LuSc3Mo4C8 (No. 164); isotropic Eliashberg theory in r2SCAN; superconducting temperature by isotropic Eliashberg theory in r2SCAN: 38.8 K
MnCN2 (manganese(II) carbodiimide) (No. 166); DFT-r2SCAN; density: 3.46 g/cm³; energy above competing phases: 6 meV/atom; cohesive energy: 5.41 eV/atom
InSnS2 (P4/mmm); r2SCAN+rVV10, from the optical spectrum; plasma energy of the free electrons: 4.12 eV
AlSiO2N (No. 9); DFT-r2SCAN; density: 2.66 g/cm³; cohesive energy: 6.24 eV/atom
NiBe2Al4 (No. 63); DFT-r2SCAN; density: 3.48 g/cm³; energy above competing phases: 107 meV/atom; cohesive energy: 3.95 eV/atom; states at Fermi level: 0.25 per eV per atom
NaAl3 (No. 166); DFT-r2SCAN; net moment: 0.0 μB per atom
Ba4ZnGaN4 (No. 12); optB86b-vdW; density: 5.57 g/cm³; energy above competing phases: 38 meV/atom; states at Fermi level: 0.36 per eV per atom
MoO2Cl2 (molybdenum dioxydichloride) (No. 12); DFT-r2SCAN; computed Kane energy of the transition across the least direct gap: 0.00 eV
rutile-type osmium(IV) oxide, double counting: following, kelvin: 600, wavelength: 633; r2SCAN+DMFT at 600 K with no U on the anions; paramagnet's gap in DMFT's optics: 0.0 eV; reflectance at 633 nm by DMFT: 65 %; absorption coefficient at 633 nm by DMFT: 47.6 per μm; weight of the conductivity under 0.5 eV by DMFT, as a share of the bands': 92 %; solar absorptance of a metal's flat surface by DMFT: 45 %; daylight transmittance of a metal's 10 nm film by DMFT: 75 %
CaGa6As6 (No. 166); DFT-r2SCAN; net moment: 0.0 μB per atom
Ta2Si2P5 (R3m), spin-orbit: if heavy; Eliashberg theory (on r2SCAN's linear response, with PBEsol's spin-orbit correction); coherence length without defects in r2SCAN, with any correction for spin-orbit coupling: 92 nm; spread of the superconducting gap over the Fermi surface in r2SCAN, with any correction for spin-orbit coupling: 58 %; product of λ and the phonons' mean square energy in r2SCAN, with any correction for spin-orbit coupling: 316 meV²
V3O8 (No. 65); r2SCAN, with independent particles; film's extinction coefficient k at 365 nm: 1.88; film's refractive index n at 365 nm: 2.76
Y6MgC3S4 (No. 166); DFT-HSE06; computed band gap: 0.7 eV
TiWO4 (No. 65); r2SCAN+U; volume: 11 Å³ per atom
La2NiO4 (P42/ncm); r2SCAN+U; volume: 14 Å³ per atom [experiment: volume = 13.51 Å³/atom (diffraction)]
CaV2O6 (Cmme), temperature: 300; Boltzmann equation in PET-MAD, on a structure that the potential relaxed and DFT didn't; mean lattice thermal conductivity at 300 K by the Boltzmann equation in a learned potential: 1.61 W/(m K); lattice thermal conductivity in its best direction at 300 K by the Boltzmann equation in a learned potential: 1.91 W/(m K); lattice thermal conductivity in its worst direction at 300 K by the Boltzmann equation in a learned potential: 1.37 W/(m K); ratio of the best direction's lattice thermal conductivity to the worst's at 300 K by the Boltzmann equation in a learned potential: 1.39; mean lattice thermal conductivity with one isotope of each element at 300 K by the Boltzmann equation in a learned potential: 1.62 W/(m K); mean width of the phonons, as a share of their frequency, at 300 K by the Boltzmann equation in a learned potential: 3.48 %